First-principles data

Q: What does LDA give for ScAg2 in #139?
A: The density of states within about 0.4 eV of the Fermi level is 0.444 states/eV per atom.

Task: estimate the GGA-PBEsol result for Ba_Ca in CaPtSi3 in #107 (1 in 5).
Answer: density of states within about 0.4 eV of the Fermi level 0.292 states/eV per atom

Task: estimate the r²SCAN result for AlB2-type hafnium diboride in #191.
Answer: density of states within about 0.4 eV of the Fermi level 0.088 states/eV per atom

Q: What does optB88-vdW give for Cl_S (next to 3 W) in NbWS4 in #187 (1 in 16)?
A: The density of states within about 0.4 eV of the Fermi level is 0.394 states/eV per atom.

Task: estimate the GGA-PBEsol result for Ti2Cu12AlNi in #42.
Answer: density of states within about 0.4 eV of the Fermi level 0.580 states/eV per atom and energy of mixing from TiCu6Al and TiCu6Ni in the Pmm2 structure 0.427 meV/atom

Task: estimate the optB88-vdW result for Se_S in pyrite copper disulfide (6.25% Se).
Answer: density of states within about 0.4 eV of the Fermi level 0.532 states/eV per atom

Task: estimate the r²SCAN result for TiMoP2 in #44.
Answer: density of states within about 0.4 eV of the Fermi level 0.280 states/eV per atom

Q: What does GGA-PBE give for neutral B_i in ordered Zr0.25Ti0.75N in #65 (32-atom cell)?
A: The density of states within about 0.4 eV of the Fermi level is 0.377 states/eV per atom.

Q: What does GGA-PBEsol give for Sn_Al (site 2 of 2) in Al4Zr2C5 in #166 (25% Sn)?
A: The density of states within about 0.4 eV of the Fermi level is 0.108 states/eV per atom.

Q: What does GGA-PBE give for FeNi in #221?
A: The density of states within about 0.4 eV of the Fermi level is 1.474 states/eV per atom, the spin polarisation near the Fermi level is -77.85 % and the largest spin moment on one atom is 2.725 μB.
Experiment gives FeNi (alloy, Fm-3m) an ordered moment of 2.6 μB (for Fe, neutron diffuse scattering).

Task: estimate the GGA-PBE result for a sheet of TaNbW2S8.
Answer: density of states within about 0.4 eV of the Fermi level 0.420 states/eV per atom, mean in-plane Young's modulus of the sheet 116.8 N/m and energy of mixing from NbWS4 and TaWS4 as such sheets -0.405 meV/atom

Q: What does rev-vdW-DF2 give for Mo_Nb in Nb2CP MAX phase (1 in 16)?
A: The density of states within about 0.4 eV of the Fermi level is 0.364 states/eV per atom.